L12 Pt3Al; DFT (PBEsol); lowest zone-center optical phonon frequency (negative if imaginary) 103.3 cm^-1
La2Co3 in Cmce, +1.6% uniaxial strain along [001]; PET-OMat-S (machine-learned potential); elastic strain energy 0.489 meV/atom; uniaxial normal stress (compression negative) 0.539 GPa
WTiAg2S6 in No. 146; rev-vdW-DF2; computed energy gap 0.33 eV
AlHf in No. 187; DFT (PBE) (remark: without LO-TO splitting); highest Γ-point phonon frequency 289 cm^-1
AuRbSe in No. 63, (001) in-plane biaxial strain of +4.5%; HSE06@PBE; computed minimum direct band gap 2.848 eV
NbTaY2O8 in No. 5, +3% strain along [010], no Poisson relaxation; PW91; elastic strain energy 6.777 meV/atom; uniaxial normal stress (compression negative) 5.604 GPa
hexagonal Gd2O3 in P-3m1; MACE-MPA-0+D3(BJ) (machine-learned potential) (remark: without LO-TO splitting); highest Γ-point phonon frequency 464 cm^-1 [measured: Gd2O3 (Ia-3): highest zone-centre phonon = 569 cm⁻¹ (powder, Raman)]
Y2O3 in No. 160, under 2 GPa pressure; DFT (PBEsol); enthalpy with the R-3c phase taken as zero 93.70 meV/atom
Pt2NiCd in C2/m, +1% biaxial strain in the (010) plane; MACE-MPA-0 (machine-learned potential); elastic strain energy 2.390 meV/atom; mean in-plane stress (negative in compression) 2.480 GPa
PtSSe, two-dimensional (2D) nanosheet, under an in-plane biaxial strain of +2.4%; DFT-LDA (remark: doubtful); conduction band minimum below the vacuum level 4.89 eV
SnSrSi2 in No. 123, under 0.5 GPa pressure; r2SCAN meta-GGA; atomic volume 22.8 Å³ per atom
PtWSe2Te2 in Pm; r2SCAN+rVV10; enthalpy of formation -0.20 eV/atom
ScB5N6 in No. 155; DFT-LDA (remark: doubtful: it includes the strain energy of another functional's geometry); enthalpy of formation -1.26 eV/atom
GaSe, two-dimensional (2D) nanosheet, uniaxial strain ε_yy = +1.5%, y in-plane and ⊥ shortest lattice vector; PBE+D3; elastic strain energy 1.525 meV/atom; 2D uniaxial stress σ (positive in tension) 1.028 N/m
RuIr2Ni in P3m1; MACE-MPA-0 (machine-learned potential) (remark: without LO-TO splitting); highest Γ-point phonon frequency 236 cm^-1
GaInS2 in No. 187; DFT-LDA; directionally averaged hole effective mass (harmonic mean) 0.285 m0
CrLi2F6 in No. 136; DFT (PBEsol); computed energy gap 0.00 eV
CuAg in No. 156, (11-20) in-plane biaxial strain of -0.75%; r2SCAN meta-GGA; mean density of states in a window of roughly ±0.2 eV centred on E_F 0.272 states/eV per atom; average Fermi velocity 11.85 10⁵ m/s; mean in-plane stress (negative in compression) -1.172 GPa
rock-salt VN in Fm-3m; DFT (PBEsol); longitudinal wave speed c_L in a polycrystal 9.502 km/s; speed of sound (shear waves, polycrystal) 5.208 km/s; θ_D from elastic constants 848.2 K [measured: Debye temperature = 527 K (NaCl type, 298 K, diffraction, X-ray Debye-Waller factors)]
GeSiO4 in Fmmm; PBE0@PBE; computed energy gap 6.56 eV
ε-FeSi in No. 198; DFT-LDA; lowest zone-center optical phonon frequency (negative if imaginary) 219.2 cm^-1
SnSeTe in P63mc, at 1.5 GPa; LDA (VWN); mean density of states in a window of roughly ±0.2 eV centred on E_F 0.591 states/eV per atom
V2Ti3Ge3 in No. 193; SCAN; mean density of states in a window of roughly ±0.4 eV centred on E_F 0.671 states/eV per atom
NaCl-type HfC, +2% strain along [001], no Poisson relaxation; DFT (PBE); lowest zone-center optical phonon frequency (negative if imaginary) 369.4 cm^-1